| Formula | Symmetry | Case | Method | Calculated band gap [eV] | measured |
|---|---|---|---|---|---|
| orthorhombic carbon diselenide | Pnma | at 8 gigapascals | GLLB-SC | 1.34 | - |
| monoclinic Pb2H7NS | Cc | - | GW (G0W0@HSE06) | 2.86 | - |
| Bi2O3 | P-421c | - | HSEsol | 2.74 | band gap 2.58 eV (β, indirect) |
| Ge9Sn | I-4 | - | LAK | 0.53 | Ge0.9Sn0.1 (alloy, Fd-3m): smallest direct gap 0.53 eV (film, 59 nm, 82 K, photovoltage spectroscopy) |